According to DFT (PBEsol), BaSrZr$_{2}$O$_{6}$ (P4/mmm) has a crystal density of 5.818 g/cc, an average nearest-neighbor distance of 2.242 Å, an a-axis length of 4.157 Å, a unit-cell parameter c of 8.313 Å and an average distance from the Zr site to its 6 nearest neighbors of 2.079 Å.

According to DFT (PBEsol), FeCoPt$_{2}$ (Cmmm) ([001], [010] shear strain component = +1.5%) has a net spin moment of 1.39 μ_B/atom.

According to HSE06@PBE, beta-trisilicon tetranitride (P6$_{3}$/m) ((0001) plane strained biaxially by +3.6%) has a calculated energy band gap of 5.34 eV. Experimentally, unstrained Si3N4 (amorphous) has a band gap of 5.0 eV (298 K).

According to DFT (r2SCAN), ZrTa$_{2}$C$_{3}$ (C2/m) (ordered C2/m structure) (remark: doubtful: it includes the strain energy of another functional's geometry) has an E$_{form}$ of -0.88 eV atom⁻¹.

According to DFT (PBEsol), ErV (P-6m2) has a net spin moment of 1.42 μ_B/atom.

According to PBE+D3(BJ), CdCl2 (Ibam) has a V/N of 27.5 Å3/atom. Experimentally, CdCl2 (R-3m) has a volume of 24.94 Å³/atom (diffraction).

At the DFT (PBEsol) level, Ni$_{3}$Ag$_{3}$In$_{2}$ (Pm) shows a DOS within ~0.2 eV of E$_{F}$ of 0.522 states/eV per atom.

According to DFT (PBE), zinc blende ZnS (F$\bar{4}$3m) ([110], [001] shear strain component = +4.5%) has a calculated energy band gap of 1.88 eV. In the lab, unstrained ZnS (zincblende, F-43m) shows a band gap of 3.7 eV (300 K).

At the GLLB-SC level, InGa$_{3}$Se$_{4}$ (Cm) ((100) plane strained biaxially by +1.6%) shows a CBM effective mass of 0.12 m₀.

According to PBE+D3(BJ), AlBNSb (R3m) has an E$_{form}$ of -0.20 eV atom⁻¹.

According to r2SCAN+rVV10, Ge$_{2}$C$_{3}$ (R3m) ((0001) plane strained biaxially by -0.75%) has a DOS within ~0.2 eV of E$_{F}$ of 0.119 states/eV per atom, a ΔE vs. the undeformed cell of 1.805 meV per atom and a direction-averaged in-plane stress σ$_{ip}$ (positive for tension) of -3.247 GPa.

At the DFT (PBE) level, Li$_{2}$ZnSnS$_{4}$ (I$\bar{4}$2m) shows a V/N of 21.7 Å3/atom.

According to PET-OMAD-S (machine-learned potential), InGaAlAs$_{3}$ (Imm2) has a bulk modulus K of 61 GPa.

At the PET-OMat-S+D3(BJ) (machine-learned potential) level, diantimony triselenide (Pnma) shows a V/N of 26.4 Å3/atom. In the lab, it shows a volume of 27.09 Å³/atom (diffraction).

According to DFT (LDA), NaCl-type cadmium(II) selenide (initial structure: rock salt) (remark: doubtful) has a DOS within ~0.4 eV of E$_{F}$ of 0.199 states/eV per atom.

According to PBE+D3(BJ), AuBiCl$_{4}$ (Cmmm) (under 6 GPa) has a V/N of 25.1 Å3/atom.

At the SevenNet-l3i5 (machine-learned potential) level, Cd$_{3}$Zn$_{5}$S$_{8}$ (P3m1) shows a lowest zone-center optical phonon frequency (negative if imaginary) of 23.12 cm^-1.

At the PET-OMat-S (machine-learned potential) level, AgBeP (P4/nmm) (remark: without LO-TO splitting) shows a highest phonon wavenumber at q = 0 (without LO–TO splitting) of 543 cm^-1.

According to DFT (PBEsol), a sheet of ZrPtSe4 has a CBM depth below vacuum of 4.91 eV.

According to SevenNet-0+D3(BJ) (machine-learned potential), Ti2N2ClBr (Pmm2) has an isotropic shear modulus μ (Hill approximation) of 26.97 GPa, an E$_{VRH}$ of 67.14 GPa and a Poisson's ratio from the Hill-averaged bulk and shear moduli of 0.245.

At the DFT (PBE) level, EuPbS$_{2}$ (R$\bar{3}$m) ((0001) plane strained biaxially by -1.5%) shows an a-axis length of 4.150 Å, a unit-cell parameter c of 20.96 Å, a crystal density of 6.744 g/cc, an average nearest-neighbor distance of 2.941 Å, a minimum distance from Eu to its nearest neighbors of 2.916 Å and a longest Eu–X distance (X = first-shell neighbor) of 2.916 Å.

At the rigid-ion Morse (force field) level, BST 50/50 (Cm) ((010) plane strained biaxially by +1.6%) (remark: doubtful) shows a V/N of 12.7 Å3/atom.

According to PET-OMAD-S (machine-learned potential), TaSiC$_{2}$ (P3m1) has an isotropic shear modulus μ (Hill approximation) of 86.97 GPa, an E$_{VRH}$ of 228.9 GPa, a C$_{11}$ of 359.2 GPa, a C$_{12}$ of 114.0 GPa, a C$_{13}$ of 128.7 GPa and a C$_{33}$ of 409.9 GPa.

At the DFT (r2SCAN) level, HfTa$_{2}$C$_{3}$ (P2$_{1}$/m) shows an E$_{form}$ of -0.91 eV atom⁻¹.